Relaxed structures from a DFT study of 2H-MoTe2 (P63/mmc) with Ge on 2.08% of the Te sites (5.4×10²⁰ cm⁻³); bulk layered crystal, periodic array of neutral dopants, at the undoped r2SCAN+rVV10 lattice

They can include metastable forms, forms that only their symmetry keeps from distorting, and reference structures, such as a clean host or a free molecule. Many lattices were held, and may come from another functional.

A doped cell (1 Ge, 24 Mo and 47 Te atoms), relaxed in r2SCAN+rVV10 on the undoped crystal's lattice:
72
Lattice="0 12.2706 0 -10.6266 6.1353 0 0 0 14.1809" pbc="T T T"
Te -3.543 4.087 1.763
Te 0 4.088 1.755
Te -8.854 7.153 1.755
Te -5.312 7.151 1.763
Te -1.769 7.156 1.763
Te -7.083 10.222 1.764
Te -3.545 10.221 1.763
Te 0 10.22 1.763
Te -8.857 13.291 1.763
Te -5.314 13.287 1.763
Te -1.772 13.288 1.755
Te -7.081 16.357 1.763
Mo 0 2.041 3.545
Mo -8.855 5.112 3.558
Mo -5.312 5.108 3.56
Mo -1.768 5.107 3.559
Mo -7.087 8.175 3.559
Mo -3.542 8.176 3.559
Mo 0 8.178 3.56
Mo -8.858 11.242 3.559
Mo -5.315 11.243 3.56
Mo -1.771 11.247 3.558
Mo -7.084 14.311 3.559
Mo -3.539 14.31 3.559
Te -1.761 1.024 5.353
Te -3.541 4.085 5.355
Te 0 4.074 5.354
Te -8.866 7.159 5.353
Te -5.314 7.152 5.354
Te -1.769 7.154 5.354
Te -7.086 10.221 5.355
Te -3.543 10.223 5.354
Te 0 10.223 5.354
Te -8.857 13.289 5.354
Te -5.312 13.288 5.354
Te -7.083 16.358 5.354
Te -3.531 2.046 8.798
Te -8.856 5.12 8.799
Te -1.764 5.108 8.798
Te -7.088 8.182 8.798
Te -3.539 8.182 8.79
Te -8.856 11.243 8.798
Te -1.764 11.256 8.799
Te -7.081 14.317 8.79
Te -5.307 5.112 8.895
Te -5.313 11.248 8.894
Te -10.623 14.32 8.894
Ge -10.62 8.182 9.527
Mo -3.469 4.051 10.629
Mo -1.842 7.126 10.624
Mo -5.301 7.24 10.624
Mo -7.151 10.186 10.629
Mo -3.473 10.18 10.624
Mo -8.778 13.262 10.624
Mo -5.318 13.375 10.624
Mo -7.146 16.313 10.624
Mo -10.623 16.442 10.63
Mo -8.684 7.062 10.66
Mo -10.624 10.419 10.659
Mo -1.932 13.199 10.659
Te -10.622 8.182 12.298
Te -5.312 5.115 12.356
Te -5.309 11.25 12.356
Te -10.623 14.314 12.356
Te -1.794 5.146 12.48
Te -7.04 8.189 12.481
Te -3.539 8.182 12.452
Te -1.782 11.211 12.481
Te -8.826 11.281 12.48
Te -7.081 14.316 12.452
Te -3.579 14.324 12.48
Te -8.838 17.345 12.481
